## IrPtSi2 (P21/m)
DFT (LDA) results
remark: doubtful: it includes the strain energy of another functional's geometry
formation energy: -0.8 eV/atom

## Ba5CdO6 (Pmmm)
PBE+D3 results
mean electron effective mass: 0.45 m_e

## LiBiCl₂Br₂ (Cmmm), two-dimensional structure, 3 ML
r2SCAN+rVV10 results
cleavage energy: 0.2 J/m2

## NbPt2 (Immm), (010) surface, 9.9 Å film
DFT (PBEsol) results
remark: doubtful: it includes the strain energy of another functional's geometry
surface energy: 3.2 J/m2

## Pd₂Ni₅ (C2/m), (100)-oriented surface, film thickness 4.0 Å
PET-OMat-S (machine-learned potential) results
surface energy: 2.0 J/m2

## MnP (Pnma), (001) surface, 8.7 Å film
DFT (PBE) results
remark: doubtful: it includes the strain energy of another functional's geometry
surface energy: 2.2 J/m2

## InGa₂Sb₃ (I4̄m2), (100)-oriented surface, film thickness 4.4 Å
DFT (LDA) results
surface energy: 0.5 J/m2

## NaBiS₂ (R3̄m), (112̄0)-oriented surface, film thickness 4.0 Å
hybrid DFT (HSE06) results
calculated band gap: 3.1 eV
experiment: NaBiS2 (alloy, Fm-3m): band gap = 1.4 eV (nanostructure, optical absorption)

## Cd₆SeS₂Te₃ (P31m)
PET-OMat-S (machine-learned potential) results
shear modulus (Hill average): 13.31 GPa
Young's modulus (Hill average): 36.00 GPa
highest zone-centre vibration of the computed cell: 245.4 cm⁻¹
energy of mixing from Cd2STe and Cd2SeTe in the P3m1 structure: -0.982 meV/atom
Poisson's ratio (Hill average): 0.352
longitudinal speed of sound in a polycrystal: 3.335 km/s

## L12 PtNi₃ (Pm3̄m)
DFT (PBEsol) results
remark: doubtful
mean Fermi velocity: 2.300 10⁵ m/s

## Mg₅ZnO₆ (C2/m), Cu(Mg) (site 2 of 3), with 10% copper
DFT (PBEsol) results
net spin moment of the cell: 0.999 μB
largest spin moment on one atom: 0.566 μB

## Sn₂S₃Se (C2/m), two-dimensional structure, 2 ML
PBE+D3(BJ) results
ionization energy: 6.2 eV